compound  space group  system  functional  remark  result  expt.
BaSrRuO4  I4mm  -4.5% biaxial strain in the (001) plane  GGA-PBE  -  atomic volume 14 Å^3/atom  -
Ti₄PtSi₃  Pm, monoclinic  uniaxial strain ε = +1.5% along [001]  SevenNet-l3i5 (machine-learned potential)  -  atomic volume 16 Å^3/atom  -
Fe₈Co₇Pt  P4/mmm, tetragonal  -  SevenNet-l3i5 (machine-learned potential)  -  bulk modulus B0 102 GPa  -
HfV3Mn12  Pmm2  -  GGA-PBE  -  atomic volume 12 Å^3/atom  -
HfSTe  -  two-dimensional structure, biaxially strained in plane by +0.75%  r²SCAN  doubtful  valence band maximum below the vacuum level 5.8 eV  -
Ge₂Si₃O₁₀  C2, monoclinic  (001)-plane biaxial strain: +0.5%  GGA-PBE  -  distance from Si to its farthest first-shell neighbor 1.643 Å  -
FeCoNi₂  Pmm2, orthorhombic  (100)-plane biaxial strain: +2.4%  MACE-MPA-0 (machine-learned potential)  -  atomic volume 11 Å^3/atom  -
Nb₂CN  P4/mmm, tetragonal  -  SevenNet-0 (machine-learned potential)  -  energy difference ΔE with respect to the Imma ordered configuration 4.413 meV/atom  -
Pb₂ScTaO₆  P4/mmm, tetragonal  -  LDA  -  lowest optical-branch frequency at the BZ center (negative for an imaginary mode) -131.8 cm-1; ε∞ (isotropic average) 7.115  -
PbTiO₃  I4/mcm, tetragonal  -  GGA-PBEsol  -  atomic volume 12 Å^3/atom  PbTiO3 (P4mm): volume 12.67 Å³/atom (158 K, diffraction)
HfSnS₄  P3̄m1, trigonal  (0001)-plane biaxial strain: +1.2%  PBE+D3(BJ)  -  lowest optical-branch frequency at the BZ center (negative for an imaginary mode) 26.20 cm-1; ε∞ (isotropic average) 8.197  -
Y₂InGaO₆  P6̄m2, hexagonal  (0001)-plane biaxial strain: -2%  GGA-PBEsol  -  lattice constant a 3.518 Å; cell parameter along the c axis 12.07 Å; density ρ 5.880 g/cm³; mean nearest-neighbour (NN) spacing 2.054 Å; minimum first-shell distance around Ga 1.880 Å; distance from Ga to its farthest first-shell neighbor 2.031 Å  -